DFT results

Hf2MoPd [#225] | DFT (LDA) | lowest zone-centre optic mode frequency (negative when imaginary) 151.5 cm⁻¹
ordered Mg1.5Cd0.5Rh2Ge [#8] | DFT-r2SCAN | N(E) within ~0.4 eV of E_F 0.405 states/eV per atom | maximum zone-centre vibrational frequency of the computational cell 322.6 cm⁻¹
GeSi5C6 [#157], on the lattice of SnSi5C6 | GW (G0W0 from r2SCAN) | calculated E_g^dir 3.290 eV
3R-TaSe2 [R3m], at 4 GPa | rev-vdW-DF2 | atomic volume 20.4 Å^3/atom; vs experiment: TaSe2 (P63/mmc) at ambient pressure: volume 21.75 Å³/atom (diffraction)
Pd5Sn7 [#107] | DFT-PBEsol (remark: without LO-TO splitting) | highest phonon wavenumber at q = 0 (without LO–TO splitting) 202 cm⁻¹
HfMo [#227] | DFT-r2SCAN | lowest zone-centre optic mode frequency (negative when imaginary) 117.3 cm⁻¹
α-V2O5, -1.5% biaxial strain in the (100) plane | DFT-r2SCAN | lowest zone-centre optic mode frequency (negative when imaginary) 62.07 cm⁻¹ | mean electronic dielectric constant ε_∞ 5.106 | direction-averaged n(0) 2.260; vs experiment: unstrained V2O5 (Pmmn): electronic permittivity 4, refractive index 2.42
BaMgCu2P2 [#164], +0.5% biaxial strain in the (11-20) plane | PET-MAD-S 1.6 (machine-learned potential) (remark: without LO-TO splitting) | highest phonon wavenumber at q = 0 (without LO–TO splitting) 268 cm⁻¹
W2CuAl [Pmmm], on the lattice of Ti2CuAl | DFT-HSE06 | calculated band gap E_g 0.00 eV
Mg2HfO4 [#227], at 8 GPa | DFT-r2SCAN | atomic volume 10.8 Å^3/atom
Ag2CdSiSe4 [I-42m], +0.5% uniaxial strain along [001] | SevenNet-l3i5+D3(BJ) (machine-learned potential) | strain energy 0.046 meV/atom | tension-positive uniaxial stress 0.121 GPa
ferroelectric LiTaO3 [R3c], -3% uniaxial strain along [0001] | MS1 | atomic volume 10.4 Å^3/atom; vs experiment: unstrained LiTaO3 (R3c): volume 10.57 Å³/atom (293 K, diffraction)
Ba2SrBr6 [P-62m] | DFT-r2SCAN | total (electronic + ionic) dielectric constant 10.3
ordered NaBeSb0.5As0.5 [#187], 1 + 1 superlattice | DFT-PBEsol | polycrystalline transverse sound velocity 2.885 km/s | Debye characteristic temperature from elastic data 346.1 K
Sc6TaSbO2 [#225], on the lattice of Sc6TaNbO2 | r2SCAN+rVV10 | N(E) within ~0.2 eV of E_F 1.164 states/eV per atom
ordered In0.6Ga0.2Al0.2As [#160] | DFT-HSE06 | calculated band gap E_g 0.62 eV
CaVB4 [#191], on the lattice of CaNbB4 | DFT-HSE06 | calculated band gap E_g 0.00 eV
Ce3AlN [#221] | DFT-r2SCAN (remark: doubtful) | atomic volume 23.8 Å^3/atom
ordered Mg0.25Hg0.5Zn0.25Te [#160] | DFT-HSE06 | E_form -0.54 eV per atom
Hf2AlC [#160], on the lattice of Hf2GaC | DFT-HSE06 | calculated band gap E_g 0.00 eV
KAgTiF6 [#149] | SevenNet-l3i5+D3(BJ) (machine-learned potential) | atomic volume 17.3 Å^3/atom
ordered K0.5Rb0.5AlTe2 [#10] | r2SCAN+D3(BJ) | m_h* (harmonic average over directions) 1.011 m_e
PtIr2Si4 [R-3m], at 3 GPa | DFT-HSE06 | lowest zone-centre optic mode frequency (negative when imaginary) 60.75 cm⁻¹
B2 NiAl [#221], +2% uniaxial strain along [110] | optB88-vdW | lowest zone-centre optic mode frequency (negative when imaginary) 262.9 cm⁻¹
ScCu2 [P6/mmm] | DFT-r2SCAN | theoretical density 6.148 g/cc | mean nearest-neighbour (NN) spacing 2.553 Å | a 4.158 Å | c 3.104 Å | ⟨d_NN⟩ (Cu site, 3-fold coordination) 2.401 Å
NbCoSi [F-43m] | DFT-HSE06 | calculated band gap E_g 1.57 eV
Sr2TiGeO6 [Fm-3m] | DFT-PBEsol | Voigt–Reuss–Hill shear modulus 120.5 GPa | VRH Young's modulus 297.5 GPa | elastic modulus C11 330.4 GPa | elastic modulus C12 115.0 GPa | elastic modulus C44 129.9 GPa
GaAs [P4/nmm] | rev-vdW-DF2 (remark: doubtful: the pseudopotential, basis or grid may have caused an error) | lowest zone-centre optic mode frequency (negative when imaginary) -31.15 cm⁻¹
ordered In0.8Ga0.2P0.4Sb0.6 [#160], +2% biaxial strain in the (0001) plane | DFT (LDA) | strain energy 7.881 meV/atom | mean in-plane stress σ_∥ (positive = tensile) 2.124 GPa
Mg6Ga2N [Fm-3m] | PET-OMat-S (machine-learned potential) | longitudinal acoustic velocity (polycrystalline average) 5.504 km/s | polycrystalline transverse sound velocity 3.180 km/s | Debye characteristic temperature from elastic data 400.9 K
CrB-type YSi | AM05 | N(E) within ~0.2 eV of E_F 0.533 states/eV per atom | average Fermi velocity 4.234 10⁵ m/s
ScZrRhCu [#216], +1.5% biaxial strain in the (001) plane | DFT-HSE06 | N(E) within ~0.2 eV of E_F 0.580 states/eV per atom | average Fermi velocity 4.821 10⁵ m/s | strain energy 4.673 meV/atom | mean in-plane stress σ_∥ (positive = tensile) 2.931 GPa